Calculated properties

According to DFT (r2SCAN), an H atom (of a hydroxyl; nearest O at 0.978 and 2.04 Å; its O has Ga at 2.07 Å (which has 5 O), In at 2.23 Å (6 O), In at 2.25 Å (5 O)) at interstitial H (charge +1; as a hydroxyl; nearest metals Ga at 2.5 Å, In at 2.7 Å, Zn at 2.7 Å, In at 2.9 Å and Ga at 2.9 Å) in amorphous In-Ga-Zn-O (In:Ga:Zn = 1:2:1) (remark: such values missed their lab check, which had only other elements; a learned potential made the glass) has a C_Q (e²qQ/h) of ²H of 0.257 MHz and an asymmetry parameter η of the electric field gradient tensor of 0.05. At the hybrid DFT (HSE06) level, substitutional N on the O site neighboring a missing Mg atom in B1 MgO (energetically preferred configuration in each charge state) (remark: not checked against measurements) shows a relaxation volume at charge -1, Fermi level at the top of the valence band of 5.1 Å3 and an Ω_rel for q = -1 with E_F at the conduction-band minimum of -5.2 Å3. According to hybrid DFT (HSE06), substitutional Co on the Si site in 4H-SiC (P63mc, hexagonal) (energetically preferred configuration in each charge state) (remark: the spin is unsure; not checked against measurements) has a relaxation volume at charge -1, Fermi level at the top of the valence band of 3.8 Å3, an Ω_rel for q = -1 with E_F at the conduction-band minimum of 3.4 Å3, a strain derivative of the defect formation energy, dE_f/dε, for biaxial tension in the (001) plane, q = -1, E_F at the VBM of -66 meV/%, a lowest slope of formation energy vs. tensile strain among defect orientations, uniaxial stress along [100], charge -1, Fermi level at the valence band maximum of -32 meV/% and a strain coefficient of the formation energy (tension positive) for uniaxial loading along [100] with free lateral relaxation, most positive over orientations, charge -1, Fermi level at E_V of -14 meV/%. At the LAK on r²SCAN geometries level, an O atom (bonded to 4 In at 2.11 to 2.32 Å) in amorphous In-Ga-Zn-O (In:Ga:Zn = 10:1:1) (sample 1, generated by quenching, no defect introduced) (remark: such values missed their lab check; a learned potential made the glass) shows a C_Q(¹⁷O) of 1.67 MHz. According to rev-vdW-DF2//r²SCAN+rVV10, bis(cyclopentadienyl)ruthenium adsorbed on a full inhibitor layer of (dimethylamino)trimethylsilane (bound by SiMe3(NMe2) + H* → SiC3H9* + C2H7N; 2.8 per nm²) on amorphous SiO2 film surface with an areal OH density of 4.1/nm² (supercell area of 1.45 nm²) (remark: not checked against measurements; one patch of a glass that a learned potential made; the slab has a lower form) has an adsorption energy for molecular (undissociated) adsorption, negative if favorable of -0.45 eV. According to DFT (LDA), t-ZrO2 (P42/nmc) with 3.12% N on the anion sites and 1.56% compensating O vacancies (per O site) (epitaxially matched to polar-phase (111) at 0% in-plane biaxial strain, oriented to minimize its own energy, Zr32O61N2 cell) (remark: not checked against measurements) has a shortest cell edge in the pseudocubic setting of 5.043 angstrom, a pseudocubic lattice parameter b_pc, with a_pc ≤ b_pc ≤ c_pc of 5.044 angstrom and a length of the longest pseudocubic cell edge of 5.112 angstrom. At the ωB97M-V/SMD//B3LYP-D4 with no outer waters level, the aqueous conversion of [Cu(H2PO4)(H2O)5]⁺ (octahedral, doublet, ligand bound by 1 phosphoryl O, protonated at phosphoryl O ×2) to [Cu(H2PO4)(H2O)3]⁺ (square planar, doublet, ligand bound by 1 phosphoryl O, protonated at phosphoryl O ×2) (balanced by liquid water; ligand, in any protonation state: phosphate) (remark: not checked against measurements) shows a change in standard Gibbs free energy at 25 °C of 11.9 kJ/mol. According to HSE06-D3(BJ)//r²SCAN+rVV10, the reaction O-H* + InMe3 → O-InMe2* + CH4 (first ligand exchange) on hydroxylated anatase TiO2(001), with 4.7 terminal OH per nm² (1.28 nm² cell) (remark: not checked against measurements) has an adsorption energy prior to reaction, negative for binding of -1.06 eV and an E_rxn at the most stable site found (separated products vs. separated reactants) of -2.34 eV. According to DFT (r2SCAN), a Zn atom (bonded to 5 O; 3.72 Å from the defect) at an O vacancy holding one H (charge -1; as H on metal; the missing O was bonded to 2 In and 1 Ga; nearest metals In at 1.8 Å, Ga at 2.1 Å, In at 2.4 Å, In at 3.5 Å and Ga at 3.5 Å) in melt-quenched amorphous InGaZnO4 (quench rate 270 K/ps) (remark: such values missed their lab check; a learned potential made the glass; it may ionize in a larger cell; metals trap two of the electrons, and in HSE06 such forms are almost never as stable as charge +1) has a zinc-67 quadrupolar coupling C_Q of 16.1 MHz and an asymmetry parameter η of the electric field gradient tensor of 0.62. At the DFT-PBEsol level, cadmium-doped wurtzite ZnO (25% of cation sites) (0 GPa, one Zn36Cd12O48 quasirandom supercell, spatially uniform +P to −P switching through P6_3/mmc) (remark: not checked against measurements) shows an energy barrier to polarisation reversal, ΔE_b of 107.3 meV per formula unit, a reaction energy of polarization switching, E_final − E_initial, without dopant rearrangement of 0.7 meV per formula unit and a P_s along c (ΔP/2) of 79.7 μC cm⁻². According to ωB97M-V//ωB97X-D3(BJ), the gas-phase dissociative electron attachment e⁻ + Zr(OiPr)2 → Zr(OiPr)⁻ + OiPr (remark: not checked against measurements; a ground state's spin is unsure; spin-contaminated) has a thermochemical threshold at 0 K of 4.61 eV. Experiment gives RuP2 (Pnnm) a volume of 14.42 Å³/atom (diffraction). At the rev-vdW-DF2 level, marcasite-type RuP2 (Pnnm) shows a volume per atom of 15 Å3/atom. At the DFT (r2SCAN) level, polar orthorhombic (Pca21) Hf0.5Zr0.5O2 with Ce on 6.25% of the cation sites (Hf15Zr15Ce2O64 SQS supercell, one configuration, matched to the polar phase's (111) plane at +1% biaxial strain, own lowest-energy orientation) (remark: not checked against measurements) shows a shortest cell edge in the pseudocubic setting of 5.103 angstrom, a pseudocubic lattice parameter b_pc, with a_pc ≤ b_pc ≤ c_pc of 5.125 angstrom and a length of the longest pseudocubic cell edge of 5.307 angstrom. According to DFT (r2SCAN), an O atom (neighbours Ga at 1.81 Å (which has 4 O), Zn at 1.88 Å (4 O), Zn at 1.91 Å (4 O); 2.96 Å from the defect) at an O vacancy (charge +2; the missing O was bonded to 1 Ga and 3 Zn; nearest metals Zn at 2.0 Å, Zn at 2.5 Å, Zn at 2.7 Å, Ga at 2.8 Å and Ga at 3.1 Å) in amorphous In-Ga-Zn-O (In:Ga:Zn = 1:3:6) (remark: such values missed their lab check; a learned potential made the glass; includes a lasting rearrangement of the glass; the sign means little, as η is near 1) has a C_Q(¹⁷O) of 4.30 MHz and an asymmetry parameter η of the electric field gradient tensor of 0.93. At the r²SCAN with HSE06 band edges level, interstitial Ar in CuAu-ordered GaAlAs2 (P-4m2) (an ordered alloy, in the growth that favours it most, with chemical potentials relative to the elements of 0 eV for Ar) (remark: a lower state may be missing; not checked against measurements) shows an E_f(q = 0, E_F = E_VBM) of 4.69 eV and a formation energy with the Fermi level at midgap of 4.69 eV. According to r²SCAN + Landauer transport, the hcp Ru(0001) / D513 Cu2Al3(11-20) junction (from bottom to top, interface supercell of 11:2 surface cells, strain no more than 2%, close-packed rows 1° off those of the crystal before) (remark: this method missed its lab check on sharp joins of pure metals; an idealized interface) has a specific resistance of 3.28 fΩ m², a mean electron reflection probability for incidence from the lower Ru of 86.8 %, a mean reflection probability, electrons incident from upper Cu2Al3 of 59.2 % and a ballistic Landauer conductance per unit area of 0.2224 ×10¹⁵ S/m².